Computed values

1T-stannic selenide, temperature: 300; HSE06+D3; κ_L,c (300 K, BTE, HSE06): 2.10 W/m·K; vs lab value: thermal conductivity = 0.9 W/(m K) (single crystal, along c, 300 K, laser flash)
GeSiO₄ (space group Cmmm), temperature: 300; HSE06; κ_L,c (300 K, BTE, HSE06): 70.44 W/m·K
LiAlW₂Si₃N₈ (space group Pm), temperature: 300; HSE06; κ_L,c (300 K, BTE, HSE06): 7.02 W/m·K
Sr₄Si₄C₃ (space group P2₁), temperature: 300; HSE06; κ_L,c (300 K, BTE, HSE06): 0.59 W/m·K
CoAl(BO3)2 (space group R-3), temperature: 300; HSE06; κ_L,c (300 K, BTE, HSE06): 39.67 W/m·K
calcite-type aluminium orthoborate, temperature: 300, grain: 20; HSE06; κ_L,c (300 K, BTE, HSE06): 40.57 W/m·K
ScAlO3 (space group C2/m), temperature: 300, grain: 20; HSE06; κ_L,c (300 K, BTE, HSE06): 23.56 W/m·K
K2Na9LiAl2As6 (space group P1), temperature: 300; HSE06; κ_L,c (300 K, BTE, HSE06): 0.55 W/m·K
K₃Ba₄AgZr₄Nb₄O₂₄ (space group P4̄3m), temperature: 300; HSE06; κ_L,c (300 K, BTE, HSE06): 4.05 W/m·K
chalcopyrite beryllium silicon nitride, temperature: 300; HSE06; κ_L,c (300 K, BTE, HSE06): 216.71 W/m·K
KNa₅AlAs₃ (space group P1̄), temperature: 300; HSE06; κ_L,c (300 K, BTE, HSE06): 0.52 W/m·K
beta-MgMoO4 (space group C2/m), temperature: 300; HSE06; κ_L,c (300 K, BTE, HSE06): 2.10 W/m·K
B3 zinc monoxide, temperature: 300, grain: 1000; HSE06; κ_L,c (300 K, BTE, HSE06): 59.81 W/m·K; vs lab value: ZnO (P63mc): thermal conductivity = 54 W/(m K) (single crystal, along c, 300 K)
half-Heusler ThPtSn, temperature: 300; HSE06; κ_L,c (300 K, BTE, HSE06): 5.78 W/m·K
tungsten sulfide selenide (space group P6̄m2), temperature: 300; HSE06+D3; κ_L,c (300 K, BTE, HSE06): 3.73 W/m·K
rutile tin(IV) oxide (space group P4₂/mnm), temperature: 300; HSE06; κ_L,c (300 K, BTE, HSE06): 61.30 W/m·K; vs lab value: thermal conductivity = 51.4 W/(m K) (tetragonal, single crystal, along c, 298 K, laser flash)
ZnGaSnAs₃ (space group C222₁), temperature: 300; HSE06; κ_L,c (300 K, BTE, HSE06): 20.16 W/m·K
sodium cuprate(III) (space group Pnma), temperature: 300; HSE06; κ_L,c (300 K, BTE, HSE06): 2.64 W/m·K
beryllium selenate (space group I4̄), temperature: 300; HSE06; κ_L,c (300 K, BTE, HSE06): 11.18 W/m·K
zinc-blende GeSi, temperature: 300; HSE06; κ_L,c (300 K, BTE, HSE06): 135.99 W/m·K; HSE06 isotope effect P = κ_pure/κ_nat − 1 on the lattice thermal conductivity at 300 K: 49.9 %
Na2PtO2 (space group Immm), temperature: 300; HSE06; κ_L,c (300 K, BTE, HSE06): 7.21 W/m·K
Zn₃WN₄ (space group P4̄3m), temperature: 300; HSE06; κ_L,c (300 K, BTE, HSE06): 39.81 W/m·K
BaPbAl4O8 (space group Pm), temperature: 300; HSE06; κ_L,c (300 K, BTE, HSE06): 2.00 W/m·K
K5Cu3O4 (space group P-1), temperature: 300; HSE06; κ_L,c (300 K, BTE, HSE06): 0.57 W/m·K
TiGeO₄ (space group Cmmm), temperature: 300; HSE06; κ_L,c (300 K, BTE, HSE06): 27.27 W/m·K
behierite (tantalum orthoborate), temperature: 300; HSE06; κ_L,c (300 K, BTE, HSE06): 55.82 W/m·K
Mg4W3Mo3O16 (space group P3m1), temperature: 300; HSE06; κ_L,c (300 K, BTE, HSE06): 8.20 W/m·K
Ag4HgP12 (space group P21/c), temperature: 300; HSE06; κ_L,c (300 K, BTE, HSE06): 0.96 W/m·K
Ba3Tm2Lu2O9 (space group R3), temperature: 300; HSE06; κ_L,c (300 K, BTE, HSE06): 1.74 W/m·K
Zn2AlTaN4 (space group I-4), temperature: 300; HSE06; κ_L,c (300 K, BTE, HSE06): 45.13 W/m·K
Be4SeO7 (space group F-43m), temperature: 300; HSE06; κ_L,c (300 K, BTE, HSE06): 61.73 W/m·K
ZnGa2GeP4 (space group I-4), temperature: 300; HSE06; κ_L,c (300 K, BTE, HSE06): 57.64 W/m·K